{"formula": "Hf3TiN4", "sg": "P4/mmm", "xc": "PET-OMAD-S (machine-learned potential)", "Voigt–Reuss–Hill shear modulus [GPa]": 155.8, "Young's modulus (Voigt–Reuss–Hill average) [GPa]": 386.5, "elastic modulus C11 [GPa]": 457.1, "elastic modulus C12 [GPa]": 211.5, "elastic modulus C13 [GPa]": 88.20, "elastic modulus C33 [GPa]": 542.6}
{"formula": "SrP", "sg": "No. 189", "xc": "PET-OMAD-S (machine-learned potential)", "Voigt–Reuss–Hill shear modulus [GPa]": 27.43, "Young's modulus (Voigt–Reuss–Hill average) [GPa]": 68.62, "elastic modulus C11 [GPa]": 75.71, "elastic modulus C12 [GPa]": 32.86, "elastic modulus C13 [GPa]": 27.39, "elastic modulus C33 [GPa]": 86.83}
{"formula": "B1 potassium iodide", "xc": "LDA", "Voigt–Reuss–Hill shear modulus [GPa]": 7.30, "Young's modulus (Voigt–Reuss–Hill average) [GPa]": 19.00, "elastic modulus C11 [GPa]": 40.32, "elastic modulus C12 [GPa]": 3.85, "elastic modulus C44 [GPa]": 3.51, "measured": "shear modulus = 5.96 GPa (NaCl structure, polycrystal, 298 K, Voigt-Reuss-Hill average of single-crystal constants, from single-crystal elastic constants), Young's modulus = 14 GPa, C11 = 27.4 GPa (single crystal), C12 = 4.3 GPa (adiabatic), C44 = 3.7 GPa (295 K)"}
{"formula": "B2 LuHg", "xc": "PET-OMAD-S (machine-learned potential)", "Voigt–Reuss–Hill shear modulus [GPa]": 28.50, "Young's modulus (Voigt–Reuss–Hill average) [GPa]": 75.93, "elastic modulus C11 [GPa]": 100.6, "elastic modulus C12 [GPa]": 62.77, "elastic modulus C44 [GPa]": 37.54, "Poisson's ratio νH in the Hill approximation": 0.332}
{"formula": "Pd₃Rh", "sg": "No. 221", "xc": "PET-OMAD-S (machine-learned potential)", "Voigt–Reuss–Hill shear modulus [GPa]": 71.30, "Young's modulus (Voigt–Reuss–Hill average) [GPa]": 192.1, "max. Γ phonon freq. (computed cell) [1/cm]": 231.1, "mixing enthalpy (reference states: Pd and Rh, both in space group Fm3̄m) [meV per atom]": 86.00, "Poisson's ratio νH in the Hill approximation": 0.347, "longitudinal wave velocity of the polycrystalline aggregate [km s⁻¹]": 4.981}
{"formula": "zincblende aluminum phosphide", "sg": "No. 216", "case": "at 1.5 GPa", "xc": "PBEsol", "Voigt–Reuss–Hill shear modulus [GPa]": 45.91, "Young's modulus (Voigt–Reuss–Hill average) [GPa]": 118.2, "elastic modulus C11 [GPa]": 133.4, "elastic modulus C12 [GPa]": 72.47, "elastic modulus C44 [GPa]": 60.43}
{"formula": "GaBAs₂", "sg": "No. 160", "case": "-0.75% biaxial strain in the (0001) plane", "xc": "PBEsol", "Voigt–Reuss–Hill shear modulus [GPa]": 66.12, "Young's modulus (Voigt–Reuss–Hill average) [GPa]": 161.8, "elastic modulus C11 [GPa]": 184.3, "elastic modulus C12 [GPa]": 49.36, "elastic modulus C13 [GPa]": 44.80}
{"formula": "potassium sulfide", "sg": "No. 225", "xc": "PBEsol", "Voigt–Reuss–Hill shear modulus [GPa]": 10.13, "Young's modulus (Voigt–Reuss–Hill average) [GPa]": 26.12, "elastic modulus C11 [GPa]": 36.72, "elastic modulus C12 [GPa]": 12.70, "elastic modulus C44 [GPa]": 9.04}
{"formula": "CsRb3I4", "sg": "Pm-3m", "xc": "PET-OMAD-S (machine-learned potential)", "Voigt–Reuss–Hill shear modulus [GPa]": 4.45, "Young's modulus (Voigt–Reuss–Hill average) [GPa]": 11.50, "max. Γ phonon freq. (computed cell) [1/cm]": 78.59, "RbI–CsI mixing energy (Fm3̄m endmembers as reference) [meV per atom]": 5.795, "Poisson's ratio νH in the Hill approximation": 0.292, "longitudinal wave velocity of the polycrystalline aggregate [km s⁻¹]": 2.027}
{"formula": "iridium oxide", "sg": "No. 136", "xc": "PET-OMAD-S (machine-learned potential)", "Voigt–Reuss–Hill shear modulus [GPa]": 100.5, "Young's modulus (Voigt–Reuss–Hill average) [GPa]": 270.1, "elastic modulus C11 [GPa]": 322.5, "elastic modulus C12 [GPa]": 275.3, "elastic modulus C13 [GPa]": 202.6, "elastic modulus C33 [GPa]": 624.3}
{"formula": "zinc telluride", "xc": "PBEsol", "Voigt–Reuss–Hill shear modulus [GPa]": 24.45, "Young's modulus (Voigt–Reuss–Hill average) [GPa]": 63.23, "elastic modulus C11 [GPa]": 72.08, "elastic modulus C12 [GPa]": 40.38, "elastic modulus C44 [GPa]": 32.69, "max. Γ phonon freq. (computed cell) [1/cm]": 183.9, "measured": "shear modulus = 23.5 GPa, Young's modulus = 61.1 GPa, C11 = 71.34 GPa (cubic, single crystal, 298 K, constant E), C12 = 40.7 GPa (cubic), C44 = 30.8 GPa (cubic)"}
{"formula": "vacancy-ordered double perovskite Cs2PtCl6", "sg": "Fm-3m", "xc": "PET-MAD-S 1.6 (machine-learned potential)", "Voigt–Reuss–Hill shear modulus [GPa]": 6.95, "Young's modulus (Voigt–Reuss–Hill average) [GPa]": 17.34, "elastic modulus C11 [GPa]": 18.26, "elastic modulus C12 [GPa]": 8.01, "elastic modulus C44 [GPa]": 8.53, "Poisson's ratio νH in the Hill approximation": 0.247}
{"formula": "niobium arsenide", "sg": "No. 109", "case": "at 5 GPa", "xc": "PET-OMAD-S (machine-learned potential)", "Voigt–Reuss–Hill shear modulus [GPa]": 80.87, "Young's modulus (Voigt–Reuss–Hill average) [GPa]": 210.7, "elastic modulus C11 [GPa]": 271.0, "elastic modulus C12 [GPa]": 170.8, "elastic modulus C13 [GPa]": 130.1, "elastic modulus C33 [GPa]": 219.9}
{"formula": "orthorhombic Ca2Si", "sg": "Pnma", "xc": "PBEsol", "Voigt–Reuss–Hill shear modulus [GPa]": 22.92, "Young's modulus (Voigt–Reuss–Hill average) [GPa]": 57.31, "Poisson's ratio νH in the Hill approximation": 0.250, "longitudinal wave velocity of the polycrystalline aggregate [km s⁻¹]": 5.523, "aggregate shear-wave velocity VS [km s⁻¹]": 3.188}
{"formula": "L12 LaSn3", "sg": "Pm-3m", "xc": "PET-OMAD-S (machine-learned potential)", "Voigt–Reuss–Hill shear modulus [GPa]": 16.51, "Young's modulus (Voigt–Reuss–Hill average) [GPa]": 45.28, "elastic modulus C11 [GPa]": 67.58, "elastic modulus C12 [GPa]": 53.94, "elastic modulus C44 [GPa]": 29.41, "Poisson's ratio νH in the Hill approximation": 0.371, "measured": "Young's modulus = 64 GPa (nanoindentation), C11 = 70.5 GPa (295 K, inelastic neutron scattering), C12 = 42 GPa (295 K, inelastic neutron scattering), C44 = 33.5 GPa (295 K, inelastic neutron scattering)"}
{"formula": "CaCP₂", "sg": "No. 166", "xc": "SevenNet-l3i5 (machine-learned potential)", "remark": "doubtful: it relaxed to a cell whose proportions differ from the given one's by over 8%", "Voigt–Reuss–Hill shear modulus [GPa]": 7.81, "Young's modulus (Voigt–Reuss–Hill average) [GPa]": 22.02, "elastic modulus C11 [GPa]": 50.64, "elastic modulus C12 [GPa]": 36.10, "elastic modulus C13 [GPa]": 30.79, "elastic modulus C33 [GPa]": 75.01}
{"formula": "CsCl-type CsI", "sg": "Pm-3m", "xc": "PET-OMAD-S (machine-learned potential)", "Voigt–Reuss–Hill shear modulus [GPa]": 8.13, "Young's modulus (Voigt–Reuss–Hill average) [GPa]": 19.92, "elastic modulus C11 [GPa]": 25.14, "elastic modulus C12 [GPa]": 5.59, "elastic modulus C44 [GPa]": 7.18, "Poisson's ratio νH in the Hill approximation": 0.226, "measured": "shear modulus = 7.3 GPa (CsCl type), Young's modulus = 18 GPa (cubic, 293 K, polycrystal average from single-crystal data), C11 = 24.62 GPa (CsCl type, single crystal, 286 K, adiabatic), C12 = 6.61 GPa (CsCl type, single crystal, 298 K, adiabatic), C44 = 6.29 GPa (CsCl type, single crystal, 298 K, adiabatic), Poisson's ratio = 0.27 (cubic, polycrystal, 293 K)"}
{"formula": "rocksalt sodium iodide", "xc": "LDA", "Voigt–Reuss–Hill shear modulus [GPa]": 10.74, "Young's modulus (Voigt–Reuss–Hill average) [GPa]": 27.50, "elastic modulus C11 [GPa]": 44.41, "elastic modulus C12 [GPa]": 9.04, "elastic modulus C44 [GPa]": 7.60, "measured": "shear modulus = 8.4 GPa, Young's modulus = 22 GPa, C11 = 30.25 GPa (NaCl structure, single crystal, 298 K, adiabatic, ultrasonic), C12 = 9 GPa (single crystal), C44 = 7.42 GPa (NaCl type, single crystal, 298 K, adiabatic)"}
{"formula": "GaAlN2", "sg": "P4/mmm", "case": "-0.75% uniaxial strain along [110]", "xc": "PBEsol", "Voigt–Reuss–Hill shear modulus [GPa]": 185.1, "Young's modulus (Voigt–Reuss–Hill average) [GPa]": 446.0, "elastic strain energy [meV per atom]": 0.518, "applied uniaxial stress (σ > 0 for tension) [GPa]": -2.258, "Poisson's ratio νH in the Hill approximation": 0.205}
{"formula": "hexagonal La2O3", "sg": "P-3m1", "case": "at 4 GPa", "xc": "PET-OMAD-S (machine-learned potential)", "remark": "doubtful: it relaxed to a cell whose proportions differ from the given one's by over 8%", "Voigt–Reuss–Hill shear modulus [GPa]": 102.5, "Young's modulus (Voigt–Reuss–Hill average) [GPa]": 256.9, "elastic modulus C11 [GPa]": 438.2, "elastic modulus C12 [GPa]": 90.95, "elastic modulus C13 [GPa]": 95.73, "elastic modulus C33 [GPa]": 209.8}
{"formula": "magnesium sulfide", "sg": "No. 216", "xc": "LDA", "Voigt–Reuss–Hill shear modulus [GPa]": 18.80, "Young's modulus (Voigt–Reuss–Hill average) [GPa]": 51.20, "elastic modulus C11 [GPa]": 74.87, "elastic modulus C12 [GPa]": 55.10, "elastic modulus C44 [GPa]": 28.86, "Poisson's ratio νH in the Hill approximation": 0.362}
{"formula": "BN", "sg": "F-43m", "xc": "PBEsol", "Voigt–Reuss–Hill shear modulus [GPa]": 388.5, "Young's modulus (Voigt–Reuss–Hill average) [GPa]": 873.4, "elastic modulus C11 [GPa]": 792.7, "elastic modulus C12 [GPa]": 184.2, "elastic modulus C44 [GPa]": 457.2, "max. Γ phonon freq. (computed cell) [1/cm]": 1073, "measured": "shear modulus = 399 GPa (zincblende, single crystal, Brillouin scattering), Young's modulus = 900 GPa (cubic), C11 = 820 GPa, C12 = 190 GPa, C44 = 480 GPa"}
{"formula": "YGaN₂", "sg": "No. 156", "case": "-2.25% biaxial strain in the (11-20) plane", "xc": "PBEsol", "Voigt–Reuss–Hill shear modulus [GPa]": 35.73, "Young's modulus (Voigt–Reuss–Hill average) [GPa]": 98.63, "elastic strain energy [meV per atom]": 8.292, "average of the two in-plane principal stresses (tension taken as positive) [GPa]": -3.652, "Poisson's ratio νH in the Hill approximation": 0.380}
{"formula": "NbVRuC", "sg": "No. 187", "xc": "PET-MAD-S 1.6 (machine-learned potential)", "Voigt–Reuss–Hill shear modulus [GPa]": 72.27, "Young's modulus (Voigt–Reuss–Hill average) [GPa]": 196.5, "elastic modulus C11 [GPa]": 382.1, "elastic modulus C12 [GPa]": 126.0, "elastic modulus C13 [GPa]": 168.2, "elastic modulus C33 [GPa]": 418.2}